{"compound": "Ni2Fe2Co3Mn", "space_group": "#115", "system": "at the lattice parameters of MnCo3Pt2Ni2", "method": "MS-B86bl", "net magnetic moment μ [μB/atom]": 1.99}
{"compound": "FeNb2Ta3", "space_group": "#65", "system": "FM spin arrangement", "method": "r2SCAN", "net magnetic moment μ [μB/atom]": 0.08}
{"compound": "Ti2MoNbO8", "space_group": "#21", "system": "under biaxial strain of -1.5% in the (001) plane", "method": "r2SCAN", "net magnetic moment μ [μB/atom]": 0.25}
{"compound": "Co5Ni2", "space_group": "I4/mmm", "system": "at 2 GPa", "method": "PBEsol", "net magnetic moment μ [μB/atom]": 1.33}
{"compound": "Ni2Cu", "space_group": "P-3m1", "system": "+1.5% biaxial strain in the (0001) plane", "method": "r2SCAN-L", "net magnetic moment μ [μB/atom]": 0.36}
{"compound": "NpSbTe", "space_group": "#129", "method": "HSE06", "net magnetic moment μ [μB/atom]": 1.27}
{"compound": "MnO", "space_group": "R-3m", "system": "-3.6% biaxial strain in the (0001) plane, other dimensions held", "method": "PBEsol", "net magnetic moment μ [μB/atom]": 0.00}
{"compound": "Pd2GdSi2", "space_group": "#139", "method": "HSE06", "net magnetic moment μ [μB/atom]": 1.42}
{"compound": "AuUSb2", "space_group": "#129", "system": "under biaxial strain of +3% in the (001) plane", "measured": "unstrained AuUSb2 (P4/nmm): saturation moment per atom = 0.2 μB (1.9 K, spontaneous magnetization)", "method": "SOGGA", "net magnetic moment μ [μB/atom]": 0.00}
{"compound": "VSn4Te10", "space_group": "P-3m1", "system": "-3% uniaxial strain along [11-20], other dimensions held", "method": "HSE06+D3(BJ)", "net magnetic moment μ [μB/atom]": 0.12}
{"compound": "VTiHfTe6", "space_group": "#156", "system": "+1.6% (0001) biaxial strain, out-of-plane dimension fixed", "method": "LDA", "net magnetic moment μ [μB/atom]": 0.14}
{"compound": "TaNbVO6", "space_group": "#102", "method": "r2SCAN", "remark": "not the ground state", "net magnetic moment μ [μB/atom]": 0.33}